Simulation summary

formula & space group & system & functional & remark & result & measured \\
\hline
Pb$_3$ZrTi$_2$O$_9$ & No. 8 & electron trapped by its own lattice distortion & DFT (r2SCAN) & - & trapping energy 0.20 eV; level below conduction band 0.71 eV; distortion energy 0.51 eV & - \\
GaSF & P3m1 & - & r2SCAN+rVV10 & - & exfoliation energy 29.4 meV/Å²; exfoliation energy 112 meV/atom; layer step in vacuum level 3.28 eV; layer thickness between outermost nuclei 2.71 Å; layer strain when freed -0.5 % & - \\
Sb$_2$F$_{13}$(001) surface & No. 2 & F-terminated, with F beneath & r2SCAN+rVV10 & The work function lies outside the usual range, so it may be wrong & outer atoms move out from slab middle (F) 0.00 Å & - \\
ordered ZnTe$_{0.2}$Se$_{0.8}$(001) surface & No. 119 & terminated by a half-occupied layer of Zn, with Te beneath, from the bulk band edges & hybrid DFT (HSE06) & - & electron affinity 3.4 eV & - \\
Cu$_2$ZnSnSeS$_3$ & No. 1 & N$_{Se}$ center & r2SCAN with HSE06 band edges & further charges may be stable & unpaired electrons (charge 0) 1; unpaired electrons (charge -1) 0.00 & - \\
low-barium disilicate & - & N$_{O}$ center, site 4c at 0.34 0.25 0.04, in the growth that favours it most & r2SCAN with HSE06 band edges & further charges may be stable & formation energy with Fermi level at valence band top (charge 0) 2.52 eV; formation energy with Fermi level at valence band top (charge -1) 5.11 eV & - \\
AuSn$_2$(010) surface & No. 61 & Sn-terminated, with Au beneath & DFT (r2SCAN) & - & outer atoms move out from slab middle (Sn) -0.29 Å & - \\
wurtzite AlN & P63mc & Be on Al's site & hybrid DFT (HSE06) & further charges may be stable & emission width at 300 K (electron capture at charge 0) 0.71 eV & - \\
orthorhombic Ca$_3$AsN & - & V$_{As}$ center & DD-RSH-CAM & further charges may be stable & transition level above valence band (+3/+2) 0.11 eV; transition level below conduction band (+3/+2) 1.81 eV; transition level above valence band (+2/+1) 0.61 eV; transition level below conduction band (+2/+1) 1.31 eV; transition level above valence band (+1/0) 1.92 eV; transition level below conduction band (+1/0) 0.00 eV & - \\
Ba$_2$MgC$_6$O$_6$N$_6$ & No. 148 & - & DFT (r2SCAN) & - & volume 11 Å³ per atom & volume = 11.37 Å³/atom (153 K, diffraction) \\
Ca$_3$Ir(CN)$_3$(0001) surface & No. 176 & Ca3Ir(CN)3-terminated, with Ca3Ir(CN)3 beneath & DFT (r2SCAN) & - & filled surface states above valence top 0.49 eV; tensile surface stress averaged over directions 0.9 N/m & - \\
Ca$_3$ZnO$_4$(112) surface & No. 123 & CaO-terminated, with CaZnO$_2$ beneath, from the bulk band edges & hybrid DFT (HSE06) & - & electron affinity 0.7 eV & - \\